compound, symmetry, measured, functional, volume [Å³ per atom]
KNaMg2P2, P4mm, -, PBEsol, 23.0
CdVO3, Cmcm, CdVO3 (Pnma): volume 13.39 Å³/atom (diffraction), r2SCAN+D3(BJ)-ATM, 16.0
Sc6In2GaS3, C2/m, -, MACE-MPA-0 (machine-learned potential), 20.5
BaAl2, Fd-3m, -, r2SCAN, 25.7